DFT results

When a neutral Ba self-interstitial in cubic BaF2 (24-atom supercell) is calculated with DSH, the theoretical largest eigenvalue gap in the neighborhood of the Fermi level is 9.192 eV and the theoretical energy separation between the highest filled and lowest empty states is 2.711 eV. Experiment gives undoped BaF2 (Fm-3m) a band gap of 10.5 eV.
When a Cu atom occupying a Zn lattice site (next to 4 S) in Zn2Mg2S3Se (R3m) (1 out of 8) is calculated with HSE06 hybrid DFT, the theoretical largest eigenvalue gap in the neighborhood of the Fermi level is 2.060 eV, the theoretical energy separation between the highest filled and lowest empty states is 0.910 eV, the total spin moment per cell is 1 μ_B and the highest spin moment of any atom is 0.538 μ_B.
When a neutral Se self-interstitial in orthorhombic Ga2Se3 (45-atom supercell) is calculated with DD-PBE0, the theoretical largest eigenvalue gap in the neighborhood of the Fermi level is 0.906 eV and the theoretical energy separation between the highest filled and lowest empty states is 0.906 eV. In the lab, undoped Ga2Se3 (phase not stated) shows a band gap of 2.0 eV.
We ran HSE06 hybrid DFT on a neutral Te vacancy (site 3 of 4) in Pb7Se3Te4 (P1) (42-atom supercell) and found that its theoretical largest eigenvalue gap in the neighborhood of the Fermi level is 0.794 eV and its theoretical energy separation between the highest filled and lowest empty states is 0.794 eV.